crystal  space group  case  measured  theory  remark  ω_max(Γ) [cm^-1]
α-CdP2  -  -2.4% (001) biaxial strain  unstrained CdP2 (P43212): highest zone-centre phonon 465.7 cm⁻¹ (single crystal, infrared reflectance)  PET-OMat-S (machine-learned potential)  without LO-TO splitting  459
MoSbBi  I4/mmm  at 2 GPa  -  rVV10  without LO-TO splitting  224
MoLuO4Cl  P-1  +1% (001) biaxial strain  -  DFT-PBEsol  without LO-TO splitting  946
Pd2Ni  I4/mmm  +2% uniaxial strain along [001]  -  EAM (force field)  without LO-TO splitting  223
Al4Se3S3  Cm  -  -  PET-OMAD-S+D3(BJ) (machine-learned potential)  without LO-TO splitting  501
CoSi2  I4/mcm  -  -  PET-OMat-S (machine-learned potential)  without LO-TO splitting  403
AuAs  P2_1/m  with the lattice vectors of AuSb  -  DFT-PBEsol  without LO-TO splitting  161
Ga6N2P3As  P3m1  -  -  DFT-PBEsol  without LO-TO splitting  600
NaIF  I4/mmm  -  -  DFT-r2SCAN  without LO-TO splitting  339
AlGa4P4Sb  Imm2  -3% biaxial strain parallel to (001), zero out-of-plane strain  -  MACE-MPA-0 (machine-learned potential)  without LO-TO splitting  453
AlGaZn2  C2/m  at 8 GPa  -  MACE-MPA-0 (machine-learned potential)  without LO-TO splitting  287
Bi3Sr2  Immm  -  -  DFT-PBEsol  without LO-TO splitting  127
AlTa3C2 MAX phase  -  -  -  DFT-r2SCAN  without LO-TO splitting  699
SnCs2Cl2I2  I4/mmm  +0.8% (100) biaxial strain  -  DFT (LDA)  without LO-TO splitting  124
PtHfZr  P4/nmm  -  -  PET-OMat-S (machine-learned potential)  without LO-TO splitting  217
In2Zn3O6  R3m  +1.5% (0001) biaxial strain  -  DFT-PBEsol  without LO-TO splitting  654